DFT results

r²SCAN+D3(BJ) predicts that Ag$_{2}$HfBr$_{5}$Cl [Cm, No. 8] (remark: doubtful) has a mean electron effective mass of 0.94 electron masses.

r2SCAN meta-GGA predicts that ZrPdGa [P$\bar{6}$m2, No. 187] has a formation energy of -0.76 eV per atom.

DFT (PBEsol) gives GaAl3PAs3 [Cm] (on the lattice of GaAl3PSb3) a calculated smallest direct gap of 0.397 eV.

HSE03 gives Cu$_{3}$AsS$_{2}$Se$_{2}$ [C2, No. 5] (remark: doubtful) a calculated smallest direct gap of 0.581 eV.

SCAN gives Ag3Al [P63/mmc] a density of states within about 0.2 eV of the Fermi level of 0.287 states/eV per atom.

PET-OMAD-S (machine-learned potential) gives SrSnS$_{2}$ [P4/mmm, No. 123] (at the lattice parameters of CaSnS$_{2}$) (remark: without LO-TO splitting) a highest zone-center phonon frequency of 272 cm⁻¹.

DFT (PBEsol) gives Zr$_{2}$AgAl [Pmm2, No. 25] a bulk modulus of 114 GPa.

DFT (PBEsol) predicts that LaIr$_{2}$Zn$_{2}$ [I4/mmm, No. 139] has a density of states within about 0.2 eV of the Fermi level of 0.447 states/eV per atom, a Drude plasma energy (mean over directions) of 4.068 eV, a Drude plasma energy (in the basal plane) of 3.987 eV, a Drude plasma energy (along c) of 4.224 eV, a resistivity times mean free path, ρλ (mean over directions) of 15.83 10⁻¹⁶ Ω m² and a resistivity times mean free path, ρλ (in the basal plane) of 16.34 10⁻¹⁶ Ω m².

DFT (PBEsol) gives Ruddlesden-Popper Ba$_{2}$ZrO$_{4}$ [I4/mmm, No. 139] (under 12 GPa) (remark: without LO-TO splitting) a highest zone-center phonon frequency of 620 cm⁻¹.

HSEsol+SOC predicts that PdAgCu [P3m1] has a volume of 14.3 Å³ per atom.

r2SCAN meta-GGA gives Ca2La4Sn2AsN [I4/mmm] a density of 5.331 g/cm³, a mean distance to the nearest neighbour of 2.759 Å, a lattice constant a of 7.628 Å, a lattice constant c of 10.30 Å and a mean distance from the As site to its 6 nearest neighbours of 2.817 Å.

PET-OMat-S (machine-learned potential) predicts that europium dicarbide [I4/mmm, No. 139] has a volume of 16.6 Å³ per atom. In the lab, EuC2 (C2/c) shows a volume of 18.70 Å³/atom (298 K, diffraction).